crystal	symmetry	case	method	result	expt.
V₃Si₂O₈	Cmce	-	r2SCAN+rVV10	elastic shear modulus 100 GPa; elastic modulus 256 GPa	-
Zr₇GeO₁₆	P1	-	HSE06	theoretical E_g (with SOC) 5.31 eV	-
RuGa₃	P4₂/mnm	-	r2SCAN+rVV10	volume 17.4 Å^3/atom	volume = 17.56 Å³/atom (diffraction)
CdZnSn₂As₄	I-4	-	r2SCAN+rVV10	D_calc 5.61 g/cm³; decomposition energy ΔE_d (compound minus competing phases) 6 meV/atom; cohesive energy 2.98 eV/atom	-
Sc₄As₂O	I4/mmm	-	r2SCAN+rVV10	equilibrium crystal shape (ECS) elongation 1.18; Wulff shape flatness 1; mean specific surface energy of the Wulff polyhedron 1.15 J m-2; ΔE_f (5 nm particle) -1.611 eV/atom; particle sphericity from the Wulff construction 0.97; area fraction of {001} facets in the Wulff shape 12.8 %	-
(113) MnCoAl₅ surface	P4/mmm	-	r2SCAN	workfunction 4.43 eV	-
CuCrZrS₄	Imma	-	r2SCAN	magnetic moment per atom 0.00 μB per atom	-
orthorhombic Y₂TiO₅	-	Be interstitial	r2SCAN, against HSE06's band edges	depth ΔE of the deepest defect level from the closer of E_c and E_v 1.23 eV	-
(001) Hf₂MnSi₂ surface	P4/mbm	-	r2SCAN	surface formation energy 2.43 J m-2	-
SrNb2O6	Pnma	-	r2SCAN	magnetic moment per atom 0.00 μB per atom	-
Zn₂SeS	I-42d	-	r2SCAN	D_calc 4.76 g/cm³; decomposition energy ΔE_d (compound minus competing phases) 6 meV/atom; cohesive energy 3.01 eV/atom	-
lanthanum copper oxytelluride	P4/nmm	-	r2SCAN+rVV10	heat of formation -2.11 eV/atom	-